First-principles data

Ag2PdNiO4 in P2/m, monoclinic
functional: PBE0
theoretical E_g: 2.31 eV

Ga4InP4Sb in R3m, rhombohedral
functional: PBEsol+D3(BJ)
theoretical E_g: 0.00 eV

ZnBeTe2 in R3m, rhombohedral, -1.2% biaxial strain in the (0001) plane
functional: DFT-HSE06
theoretical E_g: 2.47 eV

InGa3As4 in R3m
functional: DFT-HSE06
theoretical E_g: 0.78 eV
lab value: In0.25Ga0.75As (alloy, F-43m): band gap 1.18 eV (film, strained on GaAs, optical measurement)

Al2InPAs2 in Imm2, orthorhombic, at 1 GPa
functional: DSH
theoretical E_g: 2.28 eV

GaZn2AuBa in Imm2, orthorhombic, at 2 GPa
functional: HISS+SOC
theoretical E_g: 0.00 eV

MnCo2Al in Fm-3m, -0.8% biaxial strain in the (001) plane
functional: DFT (LDA)
theoretical E_g: 0.00 eV

MoHfGe2 in Imm2, orthorhombic
functional: HSE03
theoretical E_g: 0.00 eV

CsCuS in Cmcm, -1.2% uniaxial strain along [010]
functional: DFT-HSE06
theoretical E_g: 2.70 eV

Al2In3As5 in R3m, rhombohedral, +4.5% uniaxial strain along [0001]
functional: vdW-DF3-opt1
theoretical E_g: 0.00 eV

HgCdK2Sb2 in P-6m2, hexagonal
functional: HSE03
theoretical E_g: 0.00 eV

hexagonal GaN
functional: r2SCAN-L
theoretical E_g: 1.95 eV
lab value: band gap 3.4 eV (wurtzite, optical)

La2MnO2 in I4/mmm
functional: DFT-HSE06
remark: not the ground state
theoretical E_g: 0.00 eV

BiNa2Cs in Pmmn, orthorhombic
functional: rVV10
theoretical E_g: 0.00 eV

AgCuFr2O4 in Amm2, orthorhombic
functional: DFT-PBEsol
theoretical E_g: 0.96 eV

AgCuAl in P-6m2
functional: DFT-HSE06
theoretical E_g: 0.00 eV

TaPt2Ni in I4/mmm
functional: DFT-HSE06
theoretical E_g: 0.00 eV

delafossite GaCuO2 in R-3m, rhombohedral
functional: DD-PBE0
theoretical E_g: 2.54 eV
lab value: band gap 2.55 eV (powder, optical absorption)

InCu2BSe4 in I-4, tetragonal
functional: evGW0@r2SCAN
theoretical E_g: 1.46 eV

Zn4SrBa in P6/mmm, hexagonal
functional: HSE12
theoretical E_g: 0.00 eV

CoN in F-43m, cubic
functional: HISS
theoretical E_g: 0.00 eV

PbSe2 in I4/mcm, tetragonal
functional: M08-SO
theoretical E_g: 2.08 eV

InAl2Co6Zr3 in Immm, orthorhombic
functional: HISS
theoretical E_g: 0.00 eV

Ba2OTe in P4/nmm, tetragonal, +1.5% shear strain between [001] and [100]
functional: M11-L
theoretical E_g: 2.25 eV
lab value: unstrained Ba2OTe (P4/nmm): optical gap 3.0 eV (approximate value)

Zr2PSeS in P2/m, monoclinic
functional: HSE03+SOC
theoretical E_g: 0.00 eV

corundum V2O3 in R-3c, -3% biaxial strain in the (10-10) plane
functional: DFT-HSE06
remark: doubtful
theoretical E_g: 1.22 eV
lab value: unstrained V2O3 (phase not stated): band gap 0.6 eV (approximate, insulating phase below about 150 K)

Li2InGaSe4 in I-4, on the lattice of Li2InGaS4
functional: DD-r2SCANH
theoretical E_g: 3.82 eV

NbNi2 in P6/mmm
functional: DFT (LDA)
theoretical E_g: 0.00 eV

Cu4Zn2Si2Se5S3 in P1, +2.25% shear strain between [001] and [100]
functional: evGW0@PBEsol
theoretical E_g: 1.80 eV

BaFe2O6 in P-31m
functional: DFT-r2SCAN
remark: not the ground state; doubtful
theoretical E_g: 0.82 eV

Ag5W in R32, rhombohedral
functional: DFT-HSE06
theoretical E_g: 0.00 eV

TlCsI2 in R3m, rhombohedral
functional: RS-DDH+SOC
theoretical E_g: 4.23 eV